First-principles data

crystal	symmetry	case	functional	remark	depth of the valence band maximum below the vacuum level from DD-RSH-CAM [eV]	E_vac − E_CBM (DD-RSH-CAM) [eV]	experiment
MgZn4O5	P3m1	(10-10) surface	DD-RSH-CAM, as a correction to r2SCAN+rVV10	from the mean of two faces 0.6 eV apart	7.79	3.40	Zn0.8Mg0.2O (P63mc): electron affinity = 3.7 eV (film, UPS and UV-vis Tauc gap)
Al₂MgN₄Si(100) surface	No. 31	-	DD-RSH-CAM, as a correction to r2SCAN	from the mean of two faces 0.8 eV apart	7.27	0.68	-
rubidium magnesium oxide Rb₂MgO₂	No. 72	(010) face	DD-RSH-CAM, as a correction to r2SCAN+rVV10	about 0.9 eV less on a face of like energy	4.24	-1.85	-
F₆NaSb(100) surface	No. 225	-	DD-RSH-CAM, as a correction to r2SCAN+rVV10	-	15.88	2.15	-
GaInO₃ II(101̄0) surface	-	-	DD-RSH-CAM, as a correction to r2SCAN+rVV10	-	8.17	3.48	-
barium gallium oxide BaGa₄O₇	No. 15	(001) face	DD-RSH-CAM, as a correction to r2SCAN	about 1.2 eV less on a face of like energy	8.55	2.22	-
barium indium oxide Ba₄In₆O₁₃	No. 45	(100) face	DD-RSH-CAM, as a correction to r2SCAN+rVV10	-	6.61	3.99	-
ordered Cd₀.₂Zn₀.₈O(1110) surface	No. 119	-	DD-RSH-CAM, as a correction to r2SCAN+rVV10	-	7.49	4.52	-